According to GGA-PBEsol, W2GeSi (space group No. 225) has a D(E) averaged from about 0.2 eV below to about 0.2 eV above EF of 1.078 states/eV per atom and an average band velocity magnitude at EF of 4.248 10⁵ m/s.
According to MVS, magnesium cadmium mercury selenide (Mg3Cd2HgSe6) (space group No. 156) has an electron effective mass of 0.21 m_0.
At the HSE06 level, half-Heusler HfPtPb (space group No. 216) shows a calculated band gap Eg of 1.04 eV.
At the r²SCAN+rVV10 level, tetradymite (Bi2Te2S) (space group No. 166) (under +3.6% shear between [11-20] and [0001]) shows an average distance from each atom to its closest neighbor of 3.005 Å, a shortest bond length from Te to its first coordination sphere of 3.025 Å and a largest Te–ligand distance in the first coordination shell of 3.035 Å.
At the MACE-MPA-0 (machine-learned potential) level, TiHf2NbC2 (space group Pm) shows a lowest zone-center optical phonon frequency (negative if imaginary) of 105.7 cm^-1.
At the GGA-PBEsol level, mercury molybdenum oxide (HgMoO4) (space group No. 15) (+1.2% biaxial strain parallel to (100)) shows a volume per atom of 13.8 A^3/atom. As measured, unstrained HgMoO4 (C2/c) has a volume of 13.58 Å³/atom (diffraction).
According to PET-OMAD-S+D3(BJ) (machine-learned potential), Sb4SSeTe4 (space group No. 6) has a lowest zone-center optical phonon frequency (negative if imaginary) of 53.77 cm^-1.
According to GGA-PBEsol, iridium nickel silicide (Ir4NiSi2) (space group No. 166) ((0001)-plane biaxial strain: +4.5%, cell clamped out of plane) has a lowest zone-center optical phonon frequency (negative if imaginary) of 81.17 cm^-1.